Calculated properties

In3PSb2 (I-4m2, #119), +1.5% biaxial strain in (001), no Poisson relaxation
functional: DFT (PBE)
⟨dNN⟩: 2.777 Å
minimum first-shell coordination distance d_min of In: 2.689 Å
distance from In to its farthest first-shell neighbor: 2.865 Å

cubic perovskite yttrium orthoaluminate (Pm-3m, #221)
functional: r2SCAN meta-GGA
calculated smallest valence-to-conduction band gap at the same k-point: 4.001 eV

Cd3Cr2Si4O14 (C2, #5)
functional: r2SCAN meta-GGA
largest atomic spin magnetic moment: 2.790 Bohr magnetons

ZrGeSi2O8 (C2, #5), -3% biaxial strain parallel to (100)
functional: SevenNet-0 (machine-learned potential)
ΔE vs. the undeformed cell: 2.432 meV atom⁻¹
avg. in-plane stress (+ = tension): -0.790 GPa

ZrGeTe4 (Cmc21), -1.2% uniaxial strain along [001]
functional: r2SCAN+D3(BJ)
cell length a: 4.010 Å
b-axis lattice constant: 16.25 Å
unit cell dimension c: 10.93 Å
density: 6.291 g/cm^3
⟨dNN⟩: 2.729 Å
minimum first-shell coordination distance d_min of Ge: 2.681 Å
experimental value: ZrGeTe4 (orthorhombic layered, Cmc21): a = 3.986, b = 15.95, c = 11.021 Å (single crystal XRD, on the paper's own axes)

ordered Hf0.5Zr0.5O2 (Pmmn, #59), -1.6% biaxial strain parallel to (001)
functional: DFT (PBE)
calculated smallest valence-to-conduction band gap at the same k-point: 4.453 eV

Zn2Bi (P6_3/mmc, #194)
functional: PET-OMAD-S (machine-learned potential)
formation enthalpy: 0.23 eV/atom

TiTaC2 (P4/mmm, #123), +2% uniaxial strain parallel to [100]
functional: MACE-MPA-0 (machine-learned potential)
lowest zone-center optical phonon frequency (negative if imaginary): 185.0 1/cm

molybdenum ditelluride, nanosheet, +4.8% uniaxial strain along the shortest lattice vector
functional: PBE0@PBE
electron affinity (EA): 3.21 eV

CoCdSi2As2 (R3m, #160)
functional: SevenNet-l3i5 (machine-learned potential)
lowest zone-center optical phonon frequency (negative if imaginary): 24.73 1/cm

ZrMoP2Cl2, nanosheet
functional: DFT-LDA
electronic DOS in a window of about ±0.2 eV centered on the Fermi energy: 0.757 states/eV per atom

ordered Al0.5Ga0.5As (Cm, #8), Cm ordering, 50% unlike pairs
functional: PBEsol+D3(BJ)
remark: doubtful: it includes the strain energy of another functional's geometry
E − E(Cm order, 44% unlike pairs): 0.248 meV atom⁻¹

rock salt aluminum nitride, -1% biaxial strain parallel to (001)
functional: DFT (PBE)
mean atomic volume: 8.3 Å³/atom
experimental value: unstrained AlN (P63mc): volume = 10.43 Å³/atom (diffraction)

ordered Ga0.5In0.5N (P4/mmm, #123)
functional: DFT (PBEsol)
C33: 303.0 GPa
C44: 146.3 GPa

tungsten trioxide (Pm-3m, #221), uniaxial strain ∥ [110]: -3%, transverse dimensions constant
functional: DFT (PBE)
lowest zone-center optical phonon frequency (negative if imaginary): -313.3 1/cm

In3NAsSb (P3m1, #156), external pressure of 1 GPa
functional: revPBE+D3(BJ)
electronic DOS in a window of about ±0.4 eV centered on the Fermi energy: 0.142 states/eV per atom

LuBiGa2O6 (P4/mmm), on the lattice of LuBiAl2O6
functional: DFT (PBEsol)
⟨dNN⟩: 1.999 Å
⟨d⟩ from the Ga site to its 6 NNs: 1.854 Å

B2AlAsSb2 (P3m1, #156)
functional: DFT (PBEsol)
C33: 205.9 GPa
C44: 49.97 GPa
Poisson's ratio (Voigt–Reuss–Hill average): 0.221
theoretical Vickers hardness (Hv, empirical model): 9.272 GPa
longitudinal sound velocity vl (polycrystalline): 5.763 km/s
S-wave velocity of the polycrystalline material: 3.448 km/s

alpha-Sn (Fd-3m), -0.8% uniaxial strain along [001]
functional: LDA (VWN)+SOC
electronic DOS in a window of about ±0.2 eV centered on the Fermi energy: 0.104 states/eV per atom

CaMgS2 (P4/mmm, #123)
functional: DFT (PBEsol)
lowest zone-center optical phonon frequency (negative if imaginary): 113.7 1/cm

beta-iron monoboride (Pnma, #62)
functional: DFT (PBE)
magnetization M: 0.58 Bohr magnetons per atom
experimental value: saturation moment per atom = 0.56 μB (FeB type, bulk magnetic measurements)

ZrPtGe2 (Pmn21)
functional: SCAN
mean atomic volume: 17.5 Å³/atom

Ba2LiScO4 (P4/mmm, #123), -0.5% biaxial strain parallel to (001)
functional: MACE-MPA-0 (machine-learned potential)
ΔE vs. the undeformed cell: 0.483 meV atom⁻¹
avg. in-plane stress (+ = tension): -0.887 GPa

zirconium silicate (F-43m, #216)
functional: PBE0@PBE
calculated VBM–CBM gap: 7.25 eV
experimental value: ZrSiO4 (phase not stated): band gap = 6.5 eV